First-principles data

Calculations on Mn4CoTe6 (R-3) with DFT-r2SCAN yield a calculated E_g of 0.00 eV.
Calculations on intermetallic CoNiCu (P4/nmm, tetragonal) with EAM (force field) yield a single-crystal elastic constant C44 of 99.49 GPa, a Poisson's ratio from the Hill-averaged bulk and shear moduli of 0.302, a longitudinal sound velocity v_l (polycrystalline) of 5.160 km s⁻¹, a shear sound speed (polycrystalline) of 2.748 km s⁻¹ and a Debye temperature Θ_D from the average sound velocity of 407.3 K.
Calculations on intermetallic Pd4Bi3 (I4/mmm, tetragonal) with DFT-HSE06 yield a density of electronic states g(E) within roughly 0.2 eV on either side of the Fermi level of 0.265 states/eV per atom.
Calculations on Be3ZnTe2S2 (Cmm2) with DFT-PBEsol (remark: doubtful) yield an ε_∞ (isotropic average) of 6.949 and a long-wavelength index of refraction (isotropic average) of 2.636.
With DFT-r2SCAN, we obtain for a chromium-on-tin substitution (Cr_Sn) in atokite (Pd3Sn) (on 1 of 8 sublattice sites) a unit-cell parameter a of 3.990 Å, an average distance from the dopant site to its 12 nearest neighbors of 2.801 Å and a change in average atomic volume of -0.906 %.
Calculations on a (0 1 0) slab of nickel tin antimonide (Ni2SnSb) (Pbcm, orthorhombic) (film 10.2 angstroms in thickness) with DFT-HSE06 (remark: doubtful: it includes the strain energy of another functional's geometry) yield an E_surf of 1.16 J/m².
Calculations on Mg4 Se3 Sn1 Te2 (Cm, monoclinic) with DFT-HSE06 yield a calculated E_g of 2.37 eV.
Calculations on intermetallic Pd2NiSn4 (R-3m, rhombohedral) with rMS-RPBEl yield a density of electronic states g(E) within roughly 0.2 eV on either side of the Fermi level of 0.362 states/eV per atom.
With DFT-r2SCAN, we obtain for intermetallic MoRh2Co(1 0 0) (I4/mmm, tetragonal) (film 3.8 angstroms in thickness) an average distance from each atom to its closest neighbor of 2.536 Å, a film thickness (nucleus to nucleus) of 1.859 Å and a minimum atomic pair distance r_min of 2.514 Å.
Calculations on intermetallic PdAg3(1 0 0) (Pmmn, orthorhombic) (film 11.6 angstroms in thickness) with DFT-r2SCAN yield an electron work function of 4.54 eV.
Calculations on a 2D form of zirconium selenide (ZrSe2) (P-6m2, hexagonal) (5 monolayers) with HSE06+D3 yield an average distance from each atom to its closest neighbor of 2.695 Å, a thickness d from the bottommost to the topmost atom of 29.52 Å and a mean interlayer spacing ⟨d⟩ of 6.550 Å.
Calculations on chromium oxide (Cr2O3) (Immm, orthorhombic) with DFT-r2SCAN (remark: not the ground state) yield a cell volume per atom of 10.4 Å³ per atom. As measured, Cr2O3 (R-3c) has a volume of 9.66 Å³/atom (diffraction).
Calculations on the (100) surface of TlCuBiCl6 (C2) (10.4 Å film) with r2SCAN+rVV10 yield a magnetic moment per atom of 0.11 μB per atom.
Calculations on a (1 1 0) slab of ruthenium boride (RuB) (I4_1md, tetragonal) (film 4.0 angstroms in thickness) with DFT-HSE06 yield a calculated E_g of 0.17 eV.
Calculations on ordered In0.8Al0.2P0.4Sb0.6(0 1 0) (Imm2, orthorhombic) (film 8.8 angstroms in thickness) with DFT-PBEsol yield an E_surf of 0.52 J/m².
Calculations on a (11-20) slab of zirconium tungsten carbide (Zr2W2C3) (R-3m, rhombohedral) (film 7.8 angstroms in thickness) with PET-OMat-S (machine-learned potential) yield an E_surf of 2.75 J/m².
Calculations on an antimony-on-selenium substitution (Sb_Se) (site 2 of 5) in ordered CdS0.375Se0.625 (P3m1, trigonal) (on 1 of 15 sublattice sites) with r2SCAN+rVV10 (remark: doubtful: the moment doesn't fit the electron count, so bands are partly filled on this k-mesh) yield a total spin magnetic moment of the cell of 0.556 μB and a maximum spin magnetic moment on a single atom of 0.167 μB.
With DFT-PBEsol, we obtain for a neutral oxygen-site vacancy (V_O) in I1 O1 Rb3 (P6_3/mmc, hexagonal) (simulation box of 30 atoms) (remark: doubtful: the moment doesn't fit the electron count, so bands are partly filled on this k-mesh) a total spin magnetic moment of the cell of 0.750 μB and a maximum spin magnetic moment on a single atom of 0.009 μB.
Calculations on a neutral Ti vacancy in TiV2Sn (P42/mmc) (32-atom cell, from the pure elements) with PET-OMAD-S (machine-learned potential) yield a defect formation enthalpy ΔH_f of 1.61 eV.
With PET-OMat-S+D3(BJ) (machine-learned potential), we obtain for Al3 Co3 Li3 Nb2 Ta1 (Imm2, orthorhombic) a heat of formation of -0.39 eV per atom.
With PET-OMAD-S (machine-learned potential), we obtain for intermetallic NbPt2Pd6(0 0 1) (C2/m, monoclinic) (film 5.9 angstroms in thickness) an E_surf of 1.70 J/m².
With DFT-PBEsol, we obtain for Al8 Cu2 Eu4 Ni1 Pt1 (Cm, monoclinic) a calculated density of 6.490 g/cm³, an average distance from each atom to its closest neighbor of 2.596 Å, a unit-cell parameter a of 8.209 Å, a unit-cell edge length b of 14.05 Å, a cell length c of 5.725 Å and a conventional unit cell angle β of 111.0 degrees.
Calculations on the (100) surface of SrTaIr2Al (I-4m2) (6.3 Å film) with vdW-DF-cx yield a density of electronic states g(E) within roughly 0.2 eV on either side of the Fermi level of 0.659 states/eV per atom.
Calculations on RbScHgF6 (P312) with DFT-PBEsol yield a single-crystal elastic constant C13 of 16.86 GPa, a single-crystal elastic constant C33 of 21.96 GPa, a single-crystal elastic constant C44 of 10.14 GPa and a Poisson's ratio from the Hill-averaged bulk and shear moduli of 0.341.
Calculations on As3 Ca3 Mg6 P1 Sb2 (P31m, trigonal) with DFT-PBEsol yield a mixing energy relative to CaMg2PAs and CaMg2SbAs in the P3m1 structure of 3.356 meV/atom and a hole eff. mass (directional harmonic avg.) of 0.231 m₀.
With DFT-r2SCAN, we obtain for intermetallic TiNb2Cu (P4mm, tetragonal) a unit-cell parameter a of 3.289 Å and a cell length c of 5.979 Å.
With DFT-r2SCAN, we obtain for a neutral H vacancy in RbGaPH (P3m1) (36-atom cell, from the pure elements) a defect formation enthalpy ΔH_f of 0.89 eV.
Calculations on a 2D form of ordered PtS0.5Se1.5 (P2_1/m, monoclinic) (1-layer-thick film) with r2SCAN+D3(BJ) yield a calculated direct band gap of 1.753 eV.
With DFT (LDA), we obtain for a (0 1 0) slab of yttrium oxide (YO2) (C2/m, monoclinic) (film 3.7 angstroms in thickness) a calculated direct band gap of 2.674 eV.
With r2SCAN+D3(BJ), we obtain for an iridium-on-niobium substitution (Ir_Nb) in monoclinic LaNbO4 (on 1 of 4 sublattice sites) a substitution energy of 9.12 eV.
With optB86b-vdW, we obtain for a titanium-on-tantalum substitution (Ti_Ta) in intermetallic TaIr (I4_1/amd, tetragonal) (on 1 of 18 sublattice sites) a density of electronic states g(E) within roughly 0.4 eV on either side of the Fermi level of 0.605 states/eV per atom.
Calculations on a (0 0 1) slab of barium strontium germanide (BaSrGe3) (Cmcm, orthorhombic) (film 4.2 angstroms in thickness) with DFT-r2SCAN yield an E_surf of 0.59 J/m².